Calculations on SmMg2Zr in Fm-3m with DFT (r2SCAN) (remark: 4f moments left out) yield a largest atom-resolved magnetic moment of 0.79 μB, a magnetic polarization J of 0.00 T, an unsigned degree of spin polarisation at EF of 0.0 % and an energy change from FM to the most stable non-FM ordering of -34 meV per magnetic atom.

Calculations on Si: the Si(001) surface with 1 As, 1 Si and 2 H added, structure d71407 with PBEsol yield an energy relative to the initial configuration of -0.63 eV.

Calculations on the (1 0 3) face of OsThSi3 in I4mm with DFT (r2SCAN) yield a surface energy γ of 1.81 J m⁻².

With r²SCAN, we obtain for SnO grown in a hydrogen ambient (10^−2.5 bar, 295 °C, anion share 1) with Na at a doping level of 10^17.9 cm⁻³ and given a post-growth anneal at 275 °C (remark: hydrogen from H2 or its compound with the anion, whichever gives it the lower chemical potential; in holes, at the solubility limit) a log10 of the doping limit in cm⁻³ of 19.42.

With hybrid DFT (HSE06), we obtain for HfLi2Br6 in R-3 a computed band-gap energy of 4.34 eV.

Calculations on CsPt2Ge2 in I4/mmm with DFT-PBE yield a mean atomic volume of 26.1 Å³/atom.

With DFT-PBEsol, we obtain for Sc3Si5-contacted silicon with 1/3 Al occupancy of plane 1 at a doping level of 3×10²⁰/cm³ a work of separation of 2.79 J m⁻² and a depth of the Fermi level in the slab's own bands of 0.00 eV.

As measured, Ag3SI (R3) has a volume of 23.27 Å³/atom (diffraction). With r²SCAN+rVV10, we obtain for γ-silver sulfide iodide a mean atomic volume of 23.0 Å³/atom.